Crystal & Symmetry & Method & Volume [Å³/atom] & lab value \\
\hline
Sn$_{11}$RuO$_{24}$ & No. 47 & r²SCAN & 12 & - \\
ordered BeSiAs$_{1.5}$P$_{0.5}$ & No. 5 & r²SCAN & 18 & - \\
CuPd(CN)$_4$ & No. 63 & r2SCAN+rVV10 & 16 & - \\
SnTe$_7$S$_{16}$ & No. 166 & HSE06+D3 & 23 & - \\
CaNi$_5$Zn$_7$ & No. 44 & r²SCAN & 14 & - \\
Zr$_3$Pd$_{12}$Hg & No. 123 & r²SCAN & 16 & - \\
SrHf(BO3)2 & R-3 & r²SCAN & 12 & - \\
In8Se12S3 & C2/c & r2SCAN+rVV10 & 27 & - \\
SrInSnH & No. 156 & r2SCAN+rVV10 & 24 & - \\
UV$_2$O$_6$ & No. 2 & r2SCAN+U & 12 & - \\
Y$_3$Pt$_2$Zn$_3$ & No. 63 & r²SCAN & 21 & - \\
perovskite ErCrO$_3$ & - & r²SCAN & 11 & volume = 10.83 Å³/atom (diffraction) \\
MgHf$_2$N & No. 63 & r²SCAN & 17 & - \\
Pm15ScSe8O48 & P1 & r²SCAN & 13 & - \\
ordered Sr$_{1.75}$Ca$_{0.25}$MnSbO$_6$ & No. 82 & HSE06 & 12 & - \\
ordered Mg$_{0.5}$Cd$_{0.5}$Te$_{0.25}$Se$_{0.75}$ & No. 5 & r2SCAN+rVV10 & 29 & - \\